Calculated properties

| Crystal | Space group | System | Method | Remark | Result | measured |
|---|---|---|---|---|---|---|
| HgGaSbTe | R3m, #160 | - | DFT (PBEsol) | doubtful: two programs disagree under PBEsol | mean lattice thermal conductivity at 300 K 2.556 W/(m K); lattice thermal conductivity along the c axis at 300 K 2.044 W/(m K); mean lattice thermal conductivity at 300 K with a single isotope of each element 2.574 W/(m K) | - |
| Fe$_3$PbGe$_2$ (iron lead germanide) | P-6m2, #187 | - | BEEF-vdW | - | magnetic moment 1.11 μB/atom | - |
| ZrPdAg | I4mm | - | DFT (r2SCAN) | - | resistivity times mean free path, ρλ (in the basal plane) 15.15 10⁻¹⁶ Ω m²; resistivity times mean free path, ρλ (along c) 17.14 10⁻¹⁶ Ω m² | - |
| intermetallic NiCu$_3$In$_2$ | P-3m1, #164 | +1.2% biaxial strain in the (10-10) plane | hybrid DFT (HSE06) | - | volume 14.8 Å³/atom | - |
| TiFeNiSi$_2$ (titanium iron nickel silicide) | I-4m2, #119 | - | MACE-MPA-0 (machine-learned potential) | - | elastic constant C44 90.27 GPa; Poisson's ratio (Hill average) 0.306; longitudinal speed of sound in a polycrystal 7.211 km/s; transverse speed of sound in a polycrystal 3.813 km/s; elastic Debye temperature 537.3 K | - |
| trigonal barium silicide | - | +1.8% shear strain between [0001] and [1-100] | DFT (PBEsol) | - | density of states within about 0.2 eV of the Fermi level 0.378 states/eV per atom; mean Fermi velocity 5.736 10⁵ m/s; Drude plasma energy (mean over directions) 4.110 eV; resistivity times mean free path, ρλ (mean over directions) 20.10 10⁻¹⁶ Ω m²; energy relative to the unstrained cell 1.301 meV/atom; shear stress 0.957 GPa | - |
| SrLaZr$_2$O$_6$ (strontium lanthanum zirconium oxide) | I-42m, #121 | - | DFT (PBEsol) | without LO-TO splitting | highest zone-center phonon 705 cm-1 | - |
| Na$_3$Ir$_3$Se$_5$S | Cm, #8 | - | hybrid DFT (HSE06) | - | density 7.415 g/cm³; mean distance to the nearest neighbour 2.582 Å; lattice constant a 6.522 Å; lattice constant b 11.30 Å; lattice constant c 6.875 Å; β of the conventional cell 108.5 ° | - |
| Ni2Si | P4/nmm | - | DFT (PBEsol) | - | volume 11.2 Å³/atom | Ni2Si (P63/mmc): volume = 10.51 Å³/atom (diffraction) |
| Ga4P3As | R-3m | - | SCAN+rVV10 | - | volume 17.2 Å³/atom | - |
| wurtzite cadmium(II) telluride | P6$_3$mc, #186 | at 4 GPa | PET-OMAD-S (machine-learned potential) | - | lowest optical phonon at the zone centre (negative if imaginary) 15.77 cm⁻¹; mean lattice thermal conductivity at 300 K 1.728 W/(m K); lattice thermal conductivity across the c axis at 300 K 1.588 W/(m K); lattice thermal conductivity along the c axis at 300 K 2.008 W/(m K); mean lattice thermal conductivity at 300 K with a single isotope of each element 1.738 W/(m K) | CdTe (F-43m) at ambient pressure: thermal conductivity = 7.5 W/(m K) (300 K), thermal conductivity = 6.2 W/(m K); CdTe (sphalerite, F-43m) at ambient pressure: thermal conductivity = 5.85 W/(m K) (300 K) |
| Ba$_2$InBiO$_6$ (barium indium bismuth oxide) | Fm-3m, #225 | - | mBJ | - | calculated smallest direct gap 0.791 eV | - |
| ordered Al$_{0.5}$Ga$_{0.5}$PO$_4$ | C2, #5 | - | PBE0 | - | calculated smallest direct gap 7.707 eV | - |
| Li2HgSiS3Se | Cm | - | WC | - | formation energy -0.84 eV/atom | - |
| intermetallic TaNi$_2$Al | P4/mmm, #123 | - | DFT (PBEsol) | - | elastic constant C33 282.4 GPa; elastic constant C44 133.4 GPa; Poisson's ratio (Hill average) 0.319; longitudinal speed of sound in a polycrystal 5.411 km/s; transverse speed of sound in a polycrystal 2.792 km/s; elastic Debye temperature 398.4 K | TaNi2Al (Heusler, Fm-3m): Debye temperature = 299 K |
| intermetallic Pd$_7$In | I4/mmm, #139 | +3% uniaxial strain along [100] | GFN1-xTB (tight binding) | - | energy relative to the unstrained cell 2.125 meV/atom; uniaxial stress, positive in tension 1.398 GPa | - |